Calculated properties

Q: What does HSE06 give for tetragonal ordered InSb0.5As0.5 in P4_12_12?
A: The calculated electronic band gap is 0.5 eV.
Measurements on InSb0.5As0.5 (alloy, zinc blende, F-43m) find a band gap of 0.11 eV (film, 5 K, magneto-infrared transmission).

Q: What does HSE06 give for AgCuReCl6 in P21?
A: The calculated electronic band gap is 2.3 eV.

Task: estimate the HSE06 result for tetragonal Nb2S in P4/nmm.
Answer: calculated electronic band gap 0.0 eV

Q: What does DD-r2SCANH with spin-orbit coupling give for tetragonal Rb5AuSe2 in I4/mcm?
A: The calculated electronic band gap is 1.4 eV.

Q: What does GW (G0W0 from r2SCAN) give for orthorhombic Be13C5N2 in Pnma?
A: The calculated electronic band gap is 2.7 eV.

Q: What does r2SCANh give for triclinic Lu15UW7SbO48 in P1?
A: The calculated electronic band gap is 1.9 eV.

Task: estimate the r2SCAN result for trigonal Ti4Pt2CN2 in P-3m1.
Answer: calculated electronic band gap 0.0 eV

Q: What does an optimally tuned hybrid with spin-orbit coupling give for rhombohedral CaIn2Se4 in R-3m?
A: The calculated electronic band gap is 1.4 eV.

Q: What does HSE06 give for trigonal SrCa2N2 in P-3m1?
A: The calculated electronic band gap is 2.6 eV.

Task: estimate the G0W0 with spin-orbit coupling result for cubic In12Ga4BiP15 in I-43m.
Answer: calculated electronic band gap 1.2 eV

Q: What does DD-r2SCANH give for keatite SiO2?
A: The calculated electronic band gap is 10.4 eV.
As measured, SiO2 (α-quartz, P3121) has a band gap of 8.9 eV.

Q: What does HSE06 give for cubic Be6SiCl4F12 in I-43m?
A: The calculated electronic band gap is 7.9 eV.

Task: estimate the HSE06 result for AlSCl7 in Pc.
Answer: calculated electronic band gap 4.0 eV

Task: estimate the HSE06+D3 result for rhombohedral ordered Ge0.1Si0.9 in R3m.
Answer: calculated electronic band gap 1.0 eV

Task: estimate the r2SCAN+rVV10 result for Ba4Zr3TiO12 in Im-3m.
Answer: calculated electronic band gap 3.1 eV

Q: What does G0W0 with spin-orbit coupling give for orthorhombic Ga3Al2O6(AsO4) in Pmn2_1?
A: The calculated electronic band gap is 6.3 eV.